First-principles data

HSE12 run on La₂Ge₂Se (space group R-3m, #166), +2.25% shear deformation between [0001] and [11-20] finished: computed Eg = 0.00 eV
HLE17 run on TeO3 (space group R-3c), +1.2% biaxial strain in the (0001) plane finished: computed minimum direct energy gap = 1.523 eV
DFT-r2SCAN run on CaO3 (space group Aea2), +1.5% biaxial strain in the (001) plane finished: lattice parameter a = 5.741 Å, lattice parameter b = 6.171 Å, lattice constant c = 5.530 Å, density = 2.986 g cm⁻³, ⟨dNN⟩ = 1.683 Å, minimum first-shell distance around Ca = 2.390 Å
DFT-HSE06 run on Sr4Ga6O12Te (space group I-43m) finished: lowest zone-centre optic mode frequency (negative when imaginary) = -25.75 1/cm
DFT-PBEsol run on Sc₅FeS₆ (space group P-31m, #162) (remark: not the ground state) finished: lowest zone-centre optic mode frequency (negative when imaginary) = -62.62 1/cm
PET-OMat-S (machine-learned potential) run on LiNbTeO₆ (space group R3, #146) finished: bulk modulus = 112 GPa
PET-MAD-S 1.6 (machine-learned potential) run on HfVSn (space group I4/mmm, #139) finished: volume per atom = 19.3 Å3/atom
r²SCAN+SOC run on Hf₂AlSiGe (space group Imm2, #44) finished: N(E) within ~0.2 eV of EF = 0.349 states/eV per atom
DFT-PBEsol run on ScTiP₂ (space group R-3m, #166), P = 10 GPa finished: lowest zone-centre optic mode frequency (negative when imaginary) = 238.6 1/cm
DFT-HSE06 run on Ba₂TiPtO₆ (space group Fm-3m, #225), in the unit cell of Ba₂ZrPtO₆ finished: computed Eg = 2.20 eV
DFT-HSE06 run on YInF₆ (space group Fm-3m, #225) finished: formation energy from the elements = -3.51 eV/atom
PBEsol+D3(BJ) run on ordered Mg₀.₅Cd₀.₅SnAs₂ (space group I-4, #82) finished: formation energy from the elements = -0.13 eV/atom
DFT-r2SCAN run on Cd3PBrI2 (space group Pm), -1.5% uniaxial strain along [010] finished: volume per atom = 35.3 Å3/atom
DFT-HSE06 run on BeTe (space group P42/mnm) finished: absorption edge at α = 10 μm⁻¹ = 4.347 eV, reflectance at 589 nm = 20.73 %, 589 nm refractive index = 2.672, optical constant k at λ = 589 nm = 0.000, 193 nm refractive index = 2.451, optical constant k at λ = 193 nm = 2.970 [measured: BeTe (F-43m): refractive index 2.65 (at 589 nm)]
evGW@r²SCAN run on HgAl₂Se₂ (space group C2/m, #12) finished: computed Eg = 2.25 eV
SevenNet-l3i5 (machine-learned potential) run on MnCo₂In₃ (space group Cmmm, #65) finished: bulk modulus = 85 GPa
PET-OMat-S (machine-learned potential) run on Pb₃CdS₂Se₂ (space group R3m, #160) finished: volume per atom = 26.8 Å3/atom
DFT-PBEsol run on BeSe (beryllium selenide) (space group P4₂/mnm, #136), ε_[001] = -2%, uniaxial finished: total energy per atom referenced to zero strain = 3.197 meV atom⁻¹, uniaxial stress (tension positive) = -2.791 GPa
PBEsol+DMFT run on CrMo₃Ru₂ (space group R-3m, #166), (11-20) biaxial strain, ε∥ = +2.4%, ε⊥ = 0 finished: maximum dynamically screened moment of a d shell in the paramagnetic state = 0.291 μ_B, largest instantaneous d-shell magnetic moment = 1.997 μ_B, quasiparticle mass renormalization = 1.239
Stillinger-Weber (force field) run on wurtzite zinc monoselenide (space group P6₃mc, #186), P = 3 GPa finished: volume per atom = 21.8 Å3/atom [measured: ZnSe (P63mc) at ambient pressure: volume 22.39 Å³/atom (diffraction)]
r²SCAN+rVV10 run on hexagonal close-packed nickel, +1.5% shear deformation between [1-100] and [11-20] finished: net magnetization = 0.68 μB per atom [measured: unstrained Ni (Fm-3m): saturation moment per atom 0.6 μB (bulk value)]
LAK run on Hf₄CoSi (space group I422, #97) finished: N(E) within ~0.2 eV of EF = 1.000 states/eV per atom
DFT-r2SCAN run on RbK₂ReO₄ (space group I-4, #82), P = 5 GPa finished: static dielectric constant ε0 = 6.3
rVV10 run on MoVS₄ (space group P-6m2, #187) (remark: without LO-TO splitting) finished: highest phonon wavenumber at q = 0 (without LO–TO splitting) = 437 1/cm